{"formula": "CsAuCl2", "sg": "Pa-3", "xc": "HSE", "theoretical band-gap energy [eV]": 5.02}
{"formula": "ZrTe5", "sg": "Cmcm", "xc": "HSE", "theoretical band-gap energy [eV]": 0.00, "experiment": "band gap = 0.01 eV (orthorhombic Cmcm, single crystal, 2 K, magneto-optical transmission)"}
{"formula": "Lu2MgS4", "sg": "Pnma", "xc": "the Bethe-Salpeter equation (on r2SCAN's bands)", "Bethe-Salpeter binding energy Eb of the first singlet exciton [eV]": 0.211, "E(first non-dark singlet) − E(S1) [meV]": 54, "exciton singlet–triplet splitting [meV]": 7.9}
{"formula": "Cs2CrTe2", "sg": "P4_2/mcm", "xc": "r²SCAN", "mean atomic volume [A^3/atom]": 44.2}